| formula | space group | case | functional | remark | result | experimental value |
|---|---|---|---|---|---|---|
| stannite CZGeSe | I-42m | - | r²SCAN | - | calculated density 5.535 g/cm3; avg. NN distance rNN 2.406 Å; unit cell dimension a 5.580 Å; unit-cell edge length c 11.20 Å; average distance from the Se site to its 4 nearest neighbors 2.419 Å | density = 5.54 g/cm³ (tetragonal stannite, calculated from X-ray cell), a = 5.622, c = 11.06 Å (stannite, 300 K) |
| Se (elemental selenium) | Pm-3m | - | PBE+D3(BJ) | - | volume per atom 21.8 A^3/atom | Se (P21/c): volume = 28.47 Å³/atom (173 K, diffraction) |
| TiMoRu6 | P-6m2 | -0.8% biaxial strain in the (11-20) plane | PET-MAD-S 1.6 (machine-learned potential) | - | volume per atom 13.9 A^3/atom | - |
| MgV2O4 | I41/a | - | r²SCAN | - | magnetic moment 0.57 μ_B/atom | - |
| WN | P63mc | - | r²SCAN | - | bulk modulus B0 328 GPa | WN (P-6m2): bulk modulus = 342 GPa (powder, hydrostatic volume compression) |
| AgBaLaTeO6 | F-43m | - | HSE06@PBE | - | calculated electronic band gap 2.28 eV | - |
| cassiterite (tin(IV) oxide) | - | (001)-plane biaxial strain: +3% | GGA-PBE | - | total energy per atom referenced to zero strain 16.03 meV/atom; mean in-plane stress σ∥ (positive = tensile) 6.262 GPa | - |
| ordered Nb0.5Ta0.5MoS4 | P-6m2 | - | PBE+D3(BJ) | doubtful | electronic density of states near the Fermi level (within about 0.4 eV) 0.343 states/eV per atom | - |
| ordered In0.5Ga0.5P0.75As0.25 | R3m | (0001)-plane biaxial strain: +3%, cell clamped out of plane | GGA-PBEsol | - | total energy per atom referenced to zero strain 19.30 meV/atom; mean in-plane stress σ∥ (positive = tensile) 4.248 GPa | - |
| CdAsTe3 | C2/m | (001)-plane biaxial strain: -3%, cell clamped out of plane | rev-vdW-DF2 | - | electronic density of states near the Fermi level (within about 0.2 eV) 0.295 states/eV per atom | - |
| rocksalt titanium(III) nitride | Fm-3m | [001] axis strained uniaxially by -2% | PBE+D3(BJ)-ATM | - | lowest Γ-point phonon frequency excluding acoustic modes (imaginary reported as negative) 521.9 cm^-1 | - |
| TiTa8AlC6 | P-6m2 | (0001)-plane biaxial strain: -1.2% | MACE-MPA-0 (machine-learned potential) | - | total energy per atom referenced to zero strain 6.069 meV/atom; mean in-plane stress σ∥ (positive = tensile) -6.442 GPa | - |
| ordered Cd0.5Zn0.5S | P-4m2 | - | PBE+D3 | - | directionally averaged hole effective mass (harmonic mean) 0.320 m_0 | - |
| PbSi5C6 | P3m1 | - | PET-MAD-S 1.6 (machine-learned potential) | - | formation enthalpy 0.12 eV per atom | - |
| ordered Sn0.5Ge0.5 | I-4m2 | - | PET-OMAD-S (machine-learned potential) | - | volume per atom 22.5 A^3/atom | - |
| PdO (palladous oxide) | P63mc | - | TPSS | - | electronic density of states near the Fermi level (within about 0.2 eV) 0.592 states/eV per atom; average vF 2.963 10⁵ m/s | - |
| Cd5ZnP2BiAs | Amm2 | (001)-plane biaxial strain: +3% | GGA-PBE | - | electronic density of states near the Fermi level (within about 0.2 eV) 0.117 states/eV per atom | - |
| VTaGe4 | Pmc21 | - | r²SCAN | - | electronic density of states near the Fermi level (within about 0.4 eV) 0.535 states/eV per atom | - |
| CoPtSi2 | P21 | - | GGA-PBEsol | - | volume per atom 12.4 A^3/atom | - |
| Cs2PbSnI6 | P4/m | - | PBE0@PBE | - | calculated minimum direct band gap 1.931 eV | CsPb0.5Sn0.5I3 (alloy, Pnma): band gap = 1.34 eV (film, optical absorption) |
| BeZn3Te4 | P3m1 | +5.4% shear, axes [1-100] and [0001] | GGA-PBEsol | - | lowest Γ-point phonon frequency excluding acoustic modes (imaginary reported as negative) 32.11 cm^-1 | - |
| ordered Mg0.75Cd0.25O | Pm-3m | at p = 4.5 GPa | GGA-PBEsol | - | lowest Γ-point phonon frequency excluding acoustic modes (imaginary reported as negative) 137.9 cm^-1; average high-frequency dielectric constant 3.894; directionally averaged long-wavelength refractive index 1.973; Δn (ne − no) 0.000 | - |
| Pb6SSe2Te3 | C2 | - | LDA | doubtful: it includes the strain energy of another functional's geometry | formation enthalpy -0.40 eV per atom | - |
| CsTlBrF2 | Imm2 | - | r²SCAN+D3(BJ) | - | directionally averaged hole effective mass (harmonic mean) 1.070 m_0 | - |